β-tin Si (I41/amd) by GGA-PBEsol → a 4.773 Å, lattice parameter c 2.650 Å, crystal density 3.089 g cm⁻³, mean nearest-neighbour distance 2.477 Å, smallest separation between any silicon atom and another atom 2.477 Å; vs experiment: Si (phase not stated): density = 2.33 g/cm³ (p+ diffused layer)
Pt2SSe3 (P2/m, #10) by r2SCAN+D3(BJ) → a 8.237 Å, b lattice parameter 3.680 Å, lattice parameter c 8.294 Å, crystal density 8.863 g cm⁻³, mean nearest-neighbour distance 2.459 Å, β angle of the conventional unit cell 100.8 degrees
BaPbTi2O6 (Amm2, #38), +1.6% uniaxial strain along [001] by GGA-PBEsol → a 7.807 Å, b lattice parameter 5.642 Å, lattice parameter c 5.783 Å, crystal density 6.992 g cm⁻³, mean nearest-neighbour distance 2.022 Å, smallest first-neighbour distance of barium 2.765 Å
In3Cu5O4 (C2, #5) by r²SCAN → a 6.130 Å, b lattice parameter 7.356 Å, lattice parameter c 8.878 Å, crystal density 6.066 g cm⁻³, mean nearest-neighbour distance 1.949 Å, β angle of the conventional unit cell 96.69 degrees
HfNiSi2 (Pmn21, #31), +1.5% uniaxial strain along [100] by GGA-PBE → a 3.924 Å, b lattice parameter 5.645 Å, lattice parameter c 5.157 Å, crystal density 8.529 g cm⁻³, mean nearest-neighbour distance 2.471 Å, smallest first-neighbour distance of nickel 2.386 Å
GaAl2B2As5 (Imm2), -3% uniaxial strain along [100] by r²SCAN → a 3.612 Å, b lattice parameter 3.738 Å, lattice parameter c 27.49 Å, crystal density 4.651 g cm⁻³, mean nearest-neighbour distance 2.266 Å, smallest first-neighbour distance of arsenic 2.142 Å
Mo5Ag2 (Fmmm, #69), -2.25% biaxial strain in the (001) plane by r²SCAN → a 3.111 Å, b lattice parameter 4.232 Å, lattice parameter c 33.26 Å, crystal density 10.55 g cm⁻³, mean nearest-neighbour distance 2.626 Å, smallest first-neighbour distance of silver 2.626 Å
InFeO3 (Cmcm) by PBE+U → a 3.386 Å, b lattice parameter 5.857 Å, lattice parameter c 12.35 Å
Co5Pd2 (C2/m, #12), +1.5% biaxial strain in the (100) plane by GGA-PBEsol → a 8.331 Å, b lattice parameter 2.619 Å, lattice parameter c 7.685 Å, crystal density 10.09 g cm⁻³, mean nearest-neighbour distance 2.460 Å, smallest first-neighbour distance of cobalt 2.393 Å
BaSrHgAs2 (P3m1), +4.5% uniaxial strain along [1-100] by GGA-PBEsol → a 4.743 Å, lattice parameter c 7.975 Å, crystal density 6.348 g cm⁻³, mean nearest-neighbour distance 3.004 Å, smallest first-neighbour distance of strontium 3.049 Å, longest center-to-vertex distance in the Sr coordination polyhedron 3.793 Å
BaCaTi2O6 (P4/mmm, #123), -1.5% biaxial strain in the (001) plane by GGA-PBEsol → a 3.859 Å, lattice parameter c 7.893 Å, crystal density 5.214 g cm⁻³, mean nearest-neighbour distance 2.089 Å, smallest first-neighbour distance of barium 2.729 Å, longest center-to-vertex distance in the Ba coordination polyhedron 2.840 Å
WMoN2 (P63/mmc, #194), -1.6% biaxial strain in the (0001) plane by GGA-PBEsol → a 2.786 Å, lattice parameter c 11.53 Å, crystal density 13.19 g cm⁻³, mean nearest-neighbour distance 2.147 Å, smallest first-neighbour distance of tungsten 2.186 Å, longest center-to-vertex distance in the W coordination polyhedron 2.186 Å
Eu4In2C (I41/amd) by PBE+U → a 5.208 Å, lattice parameter c 31.14 Å
InGa3B4O12 (R32, #155), -0.8% biaxial strain in the (0001) plane by GGA-PBE → a 9.445 Å, lattice parameter c 7.518 Å, crystal density 4.797 g cm⁻³, mean nearest-neighbour distance 1.511 Å, smallest first-neighbour distance of oxygen 1.366 Å, longest center-to-vertex distance in the O coordination polyhedron 1.387 Å
Nb4SiCN2 (C2/m), +4.5% biaxial strain in the (001) plane by GGA-PBE → a 10.80 Å, b lattice parameter 3.233 Å, lattice parameter c 6.616 Å, crystal density 6.376 g cm⁻³, mean nearest-neighbour distance 2.207 Å, smallest first-neighbour distance of carbon 2.083 Å
Ca3PbF8 (Cmmm), +3% biaxial strain in the (001) plane by GGA-PBE → a 8.211 Å, b lattice parameter 11.67 Å, lattice parameter c 3.862 Å, crystal density 4.303 g cm⁻³, mean nearest-neighbour distance 2.413 Å, smallest first-neighbour distance of lead 2.537 Å
Hf2NbN3 (I4/mmm, #139) by r²SCAN → a 3.165 Å, lattice parameter c 13.53 Å, crystal density 12.06 g cm⁻³, mean nearest-neighbour distance 2.195 Å, smallest first-neighbour distance of nitrogen 2.149 Å, longest center-to-vertex distance in the N coordination polyhedron 2.322 Å
ZrSn2SSe5 (P3m1, #156) by PBE+D3(BJ) → a 3.779 Å, lattice parameter c 17.97 Å, crystal density 5.645 g cm⁻³, mean nearest-neighbour distance 2.679 Å
Sc3BSn (Pm-3m, #221), +2% uniaxial strain along [111] by GGA-PBEsol → a 4.618 Å, crystal density 4.459 g cm⁻³, mean nearest-neighbour distance 2.495 Å, smallest first-neighbour distance of boron 2.309 Å, longest center-to-vertex distance in the B coordination polyhedron 2.309 Å, average transverse strain -0.417 %; vs experiment: unstrained Sc3BSn (antiperovskite, Pm-3m): a = 4.571 Å
Mn6O11F (Amm2) by PBE+U → a 2.978 Å, b lattice parameter 6.299 Å, lattice parameter c 19.28 Å
Hf2ZrNbO8 (P-4m2, #115), -0.75% uniaxial strain along [110] by r²SCAN → a 3.559 Å, lattice parameter c 10.32 Å, crystal density 8.502 g cm⁻³, mean nearest-neighbour distance 2.050 Å, smallest first-neighbour distance of zirconium 2.064 Å, longest center-to-vertex distance in the Zr coordination polyhedron 2.064 Å
Heusler MgNi2In by GGA-PBE → a 6.188 Å, crystal density 7.190 g cm⁻³, mean nearest-neighbour distance 2.680 Å, smallest first-neighbour distance of indium 2.680 Å, longest center-to-vertex distance in the In coordination polyhedron 2.680 Å; vs experiment: a = 6.167 Å (Cu2MnAl type)
vanadium mononitride (VN) (P63mc, #186) by GGA-PBE → a 3.006 Å, lattice parameter c 5.472 Å, crystal density 5.037 g cm⁻³, mean nearest-neighbour distance 1.866 Å, smallest first-neighbour distance of vanadium 1.866 Å, longest center-to-vertex distance in the V coordination polyhedron 1.941 Å; vs experiment: VN (rocksalt, Fm-3m): density = 6.04 g/cm³ (X-ray density)
Cd4Te3Se (P-43m, #215), +3% biaxial strain in the (111) plane by LDA → a 6.397 Å, crystal density 5.792 g cm⁻³, mean nearest-neighbour distance 2.712 Å, smallest first-neighbour distance of selenium 2.659 Å, longest center-to-vertex distance in the Se coordination polyhedron 2.680 Å, strain perpendicular to the (111) plane -2.608 %
tantalum(V) oxide (Ta2O5) (Pmmn, #59), -1.5% biaxial strain in the (100) plane by GGA-PBE → a 3.909 Å, b lattice parameter 12.91 Å, lattice parameter c 3.850 Å, crystal density 7.553 g cm⁻³, mean nearest-neighbour distance 1.938 Å, smallest first-neighbour distance of tantalum 1.899 Å; vs experiment: unstrained Ta2O5 (rhombic): density = 8.2 g/cm³
Cu6ZnBi (Pmm2, #25) by r²SCAN → a 4.209 Å, b lattice parameter 5.743 Å, lattice parameter c 4.605 Å, crystal density 9.782 g cm⁻³, mean nearest-neighbour distance 2.543 Å, smallest first-neighbour distance of copper 2.448 Å
TaW (Cmmm, #65), -1.2% biaxial strain in the (100) plane by GGA-PBEsol → a 3.247 Å, b lattice parameter 4.518 Å, lattice parameter c 4.454 Å, crystal density 18.54 g cm⁻³, mean nearest-neighbour distance 2.756 Å, smallest first-neighbour distance of tantalum 2.756 Å
TaMo3S8 (Imm2), +3% biaxial strain in the (010) plane by r2SCAN+D3(BJ) → a 3.310 Å, b lattice parameter 24.18 Å, lattice parameter c 5.737 Å, crystal density 5.247 g cm⁻³, mean nearest-neighbour distance 2.435 Å, smallest first-neighbour distance of molybdenum 2.430 Å
wurtzite gallium(III) phosphide (P63mc, #186), +1.5% biaxial strain in the (0001) plane by GGA-PBE → a 3.939 Å, lattice parameter c 6.361 Å, crystal density 3.914 g cm⁻³, mean nearest-neighbour distance 2.396 Å, smallest first-neighbour distance of gallium 2.396 Å, longest center-to-vertex distance in the Ga coordination polyhedron 2.406 Å; vs experiment: GaP (P63mc): a = 3.839, c = 6.34 Å (nanostructure, powder X-ray diffraction); unstrained GaP (cubic -43m, F-43m): density = 4130 kg/m³
scandium sesquisulfide (Sc2S3) (C2/m, #12), -0.5% uniaxial strain along [010] by GGA-PBE → a 6.414 Å, b lattice parameter 11.03 Å, lattice parameter c 6.394 Å, crystal density 2.898 g cm⁻³, mean nearest-neighbour distance 2.561 Å, smallest first-neighbour distance of sulfur 2.554 Å; vs experiment: unstrained Sc2S3 (Fddd): density = 2.91 g/cm³
CrFeO3 (R3c, #161) by GGA-PBE → a 5.017 Å, lattice parameter c 13.62 Å, crystal density 5.230 g cm⁻³, mean nearest-neighbour distance 1.949 Å, smallest first-neighbour distance of iron 1.949 Å, longest center-to-vertex distance in the Fe coordination polyhedron 2.152 Å; vs experiment: CrFeO3 (R-3c): density = 5 g/cm³
cubic gadolinium pyrogermanate by PBE+U → a 10.13 Å; vs experiment: a = 9.998 Å (295 K, powder XRD)